r2SCAN predicts that the Hf-Nb compound Hf2Nb (No. 164) (remark: doubtful: it includes the strain energy of another functional's geometry) has a formation energy of 0.2 eV per atom. PET-OMat-S (machine-learned potential) predicts that TiYO3 (titanium yttrium oxide) (No. 156) (at p = 5 GPa) has a volume of 12 Å³ per atom. When TiYO3 (Pnma) at ambient pressure is measured, the volume is 11.55 Å³/atom (293 K, diffraction). PET-OMat-S (machine-learned potential) gives Ti3MoN2 (titanium molybdenum nitride) (No. 21) a volume of 13 Å³ per atom. PBEsol gives the Lu-Au compound LuAu (No. 221) (fixed MgAu cell) a density of states within about 0.2 eV of the Fermi level of 0.529 states/eV per atom, a mean Fermi velocity of 7.169 10⁵ m/s, a Drude plasma energy (mean over directions) of 6.723 eV and a resistivity times mean free path, ρλ (mean over directions) of 8.753 10⁻¹⁶ Ω m². PBE predicts that PdNi3Ge4 (palladium nickel germanide) (No. 6) (+2% strain applied along the [010] axis) has a longest distance from Ni to its first shell of neighbours of 2.899 Å and a mean transverse strain of -0.753 %. PBE+D3(BJ) gives ordered Ca0.5Ba0.5H2 (No. 187) a volume of 14 Å³ per atom. vdW-DF-cx gives calcium disilicide (No. 141) a calculated band gap of 0.0 eV. Experimentally, it has a band gap of 0 eV (α-ThSi2 type, a metal, no gap). rev-vdW-DF2 predicts that TiCrB (P-62m) has a calculated band gap of 0.0 eV. PBEsol gives NbTi3Si2Ge2 (No. 47) a volume of 15 Å³ per atom. MACE-MPA-0 (machine-learned potential) predicts that CsRbAgBiCl6 (No. 216) has a lowest optical phonon at the zone centre (negative if imaginary) of -31.58 cm⁻¹. WC predicts that ordered AlP0.5Sb0.5 (No. 160) has a mean electron effective mass of 0.14 electron masses. PBEsol predicts that PtAu2CoSi4 (platinum gold cobalt silicide) (No. 6) has a mean distance from the Au site to its 10 nearest neighbours of 2.736 Å. PBE predicts that WNb2VO8 (tungsten niobium vanadium oxide) (No. 47) has a formation energy of -2.3 eV per atom. PBEsol gives AgInFe2Te4 (silver indium iron telluride) (No. 121) (+1.5% equibiaxial strain in (001)) a density of states within about 0.2 eV of the Fermi level of 0.884 states/eV per atom, a largest spin moment on one atom of 2.823 μB, an energy relative to the unstrained cell of 1.680 meV/atom and a mean in-plane stress, positive in tension of 0.659 GPa. r2SCAN gives CoC (Pnma) (on the lattice of CoB) a mean distance to the nearest neighbour of 1.809 Å and a mean distance from the C site to its 9 nearest neighbours of 2.060 Å. PBEsol predicts that the Li-Pd-Sn compound LiPd2Sn (No. 225) has an elastic constant C44 of 64.09 GPa and a Poisson's ratio (Hill average) of 0.406. GW (G0W0@PBE) predicts that wurtzite zinc sulfide has a calculated smallest direct gap of 3.405 eV. When ZnS (P63mc) is measured, the band gap is 3.91 eV (2H, 2 K, gap at Gamma). SevenNet-0 (machine-learned potential) predicts that cerium(IV) germanate (No. 88) has a lowest optical phonon at the zone centre (negative if imaginary) of 117.3 cm⁻¹. LDA predicts that hieratite (potassium hexafluorosilicate) (+1% equibiaxial strain in (001)) has a volume of 13 Å³ per atom. Measurements on unstrained K2SiF6 (Fm-3m) find a volume of 14.99 Å³/atom (diffraction). MACE-MPA-0 (machine-learned potential) predicts that Na2LaNdO4 (sodium lanthanum neodymium oxide) (No. 119) has a shear modulus (Hill average) of 42.15 GPa, a Young's modulus (Hill average) of 108.9 GPa, an elastic constant C11 of 161.7 GPa, an elastic constant C12 of 87.86 GPa, an elastic constant C13 of 61.13 GPa and an elastic constant C33 of 91.69 GPa. r2SCAN gives NaFeSn2O6 (sodium iron tin oxide) (No. 15) (+1.6% equibiaxial strain in (001)) (remark: not the ground state) a largest spin moment on one atom of 4.124 μB, an energy relative to the unstrained cell of 2.171 meV/atom and a mean in-plane stress, positive in tension of 1.680 GPa. PET-OMAD-S+D3(BJ) (machine-learned potential) predicts that scandium aluminate (No. 155) (+2% equibiaxial strain in (0001)) has a volume of 10 Å³ per atom. Experiment gives unstrained ScAlO3 (Pnma) a volume of 9.30 Å³/atom (293 K, diffraction). PET-OMat-S (machine-learned potential) gives VTaO4 (vanadium tantalum oxide) (No. 65) (+1.2% strain applied along the [001] axis) an energy relative to the unstrained cell of 1.717 meV/atom and a uniaxial stress, positive in tension of 3.797 GPa. PBE gives nickel disilicide (No. 225) (-1.5% equibiaxial strain in (001)) a volume of 13 Å³ per atom. Experiment gives unstrained NiSi2 (Fm-3m) a volume of 13.17 Å³/atom (diffraction). r2SCAN predicts that ordered InP0.8As0.2 (No. 119) (-0.75% equibiaxial strain in (001)) has a hole mass (harmonic mean over directions) of 0.145 m_e, an energy relative to the unstrained cell of 0.926 meV/atom and a mean in-plane stress, positive in tension of -0.701 GPa. PBE gives ordered AlAs0.5Sb0.5 (No. 160) (+1.6% (0001) biaxial strain, out-of-plane dimension fixed) a mean distance to the nearest neighbour of 2.564 Å, a shortest distance from Al to its first shell of neighbours of 2.501 Å and a longest distance from Al to its first shell of neighbours of 2.705 Å. MACE-MPA-0 (machine-learned potential) predicts that Co4TiGe (P-6m2) has a formation energy of -0.2 eV per atom. PBE predicts that rock-salt vanadium nitride (remark: without LO-TO splitting) has a highest zone-center phonon frequency of 360 cm⁻¹. PET-OMat-S (machine-learned potential) predicts that Cd4HgTe5 (Imm2) has a lowest optical phonon at the zone centre (negative if imaginary) of 22.04 cm⁻¹. PBEsol predicts that ordered Hf0.5Zr0.5O2 (No. 115) (+0.5% equibiaxial strain in (001)) has a static dielectric constant of 68. Experimentally, Hf0.5Zr0.5O2 (alloy, Pca21) has a static permittivity of 33.66 (at 100 kHz, 12 nm ALD ferroelectric film between TiN electrodes, annealed at 500 °C, from butterfly-shaped voltage sweep, capacitance-voltage). PET-MAD-S 1.6 (machine-learned potential) gives Li3AuCl4 (lithium gold chloride) (No. 139) a formation energy of -1.5 eV per atom. LDA gives Zr3Si3N8 (No. 146) (-4.5% equibiaxial strain in (0001)) a mean electron effective mass of 1.46 electron masses.